Task: estimate the GGA-PBEsol result for AgBa2O6Sb (No. 87).
Answer: wavenumber of the lowest-lying optical phonon at the Brillouin zone centre (negative if imaginary) 95.45 cm⁻¹

Task: estimate the HSE result for CaO8Sr3Zn4 (No. 6) (remark: doubtful: it includes the strain energy of another functional's geometry).
Answer: E_mix (ref. SrZnO2 and CaZnO2, both Pnma) 9.181 meV per atom

Task: estimate the r²SCAN result for the neutral Sc vacancy (V_Sc) in Cu2O4Sc (No. 88) (simulation box of 28 atoms).
Answer: average outward breathing displacement of the defect's nearest neighbours 0.204 Å and maximum host-atom displacement 0.267 Å

Task: estimate the r²SCAN result for Fe at the Ir position (Fe_Ir) (site 3 of 3) in Ir3Ni3Zr2 (No. 47) (doped with 16.7% iron).
Answer: density of states within about 0.4 eV of the Fermi energy 0.515 states/eV per atom, spin polarization ratio near the Fermi energy -29.07 %, total spin moment per cell 5.282 μ_B and maximum local spin moment 2.843 μ_B

Q: What does MS0 give for a neutral O self-interstitial (O_i) in BaCrO6Se (No. 5) (simulation box of 27 atoms)?
A: The total spin moment per cell is 6.001 μ_B and the maximum local spin moment is 1.996 μ_B.

Q: What does EAM (force field) give for AuPt (No. 123)?
A: The isotropic shear modulus μ (Hill approximation) is 40.91 GPa, the VRH Young's modulus is 114.8 GPa, the ν (Hill average) is 0.403, the longitudinal acoustic velocity (polycrystalline average) is 3.634 km s⁻¹, the shear sound speed (polycrystalline) is 1.464 km s⁻¹ and the elastic Debye temperature θ_D is 191.8 K.

Task: estimate the HSE result for B substituting for C (next to 3 Hf, 1 Nb and 2 V) in VHf2NbC4 (P-1) (1 in 16) (remark: doubtful: it includes the strain energy of another functional's geometry).
Answer: substitution energy 0.39 eV

Q: What does DFT-LDA give for a (10-10) film of RuSiZn2 (≈10-Å-thick layer with the outermost Ru substituted by Co, indices in the ordered crystal's lattice basis) (remark: doubtful)?
A: The density of states within about 0.2 eV of the Fermi energy is 0.431 states/eV per atom.

Task: estimate the r2SCAN+SOC result for In substituting for Sn in Ag6SnSb (P4/mmm) (1 in 4).
Answer: density of states within about 0.4 eV of the Fermi energy 0.282 states/eV per atom

Task: estimate the GGA-PBEsol result for PoSe3 (No. 229) (remark: doubtful: the k-mesh, or the interpolation on it, may be too coarse).
Answer: density of states within about 0.4 eV of the Fermi energy 0.428 states/eV per atom

Task: estimate the GGA-PBEsol result for V substituting for Ga in delafossite CuGaO2 (R-3m) (25% V) (remark: doubtful).
Answer: computed largest eigenvalue gap in the neighborhood of the Fermi level 0.641 eV
Measurements on undoped CuGaO2 (R-3m) find a band gap of 2.55 eV (powder, optical absorption).

Q: What does SevenNet-l3i5 (machine-learned potential) give for Ni substituting for Pt in PtAs (P-3m1) (1 in 18)?
A: The substitution energy is 0.96 eV.

Task: estimate the GGA-PBEsol result for Mn6ScSn6 (No. 191) (remark: doubtful: the average over energy may be far from the value at the Fermi level itself, and can even change the other way).
Answer: density of states within about 0.4 eV of the Fermi energy 0.583 states/eV per atom and spin polarization ratio near the Fermi energy -7.96 %

Task: estimate the r²SCAN result for the Nb5Se4 (101) surface (No. 87) (9.7 Å thick).
Answer: work function φ 3.81 eV

Q: What does HSE06+D3(BJ) give for a sheet of AtNTh (No. 129) (2-layer-thick film)?
A: The computed energy gap is 3.63 eV.

Q: What does DD-RSH-CAM give for the neutral He interstitial (He_i) in Al2NbO8Ta (No. 8) (simulation box of 36 atoms)?
A: The computed largest eigenvalue gap in the neighborhood of the Fermi level is 7.001 eV and the computed energy of the lowest unoccupied state relative to the highest occupied state is 7.001 eV.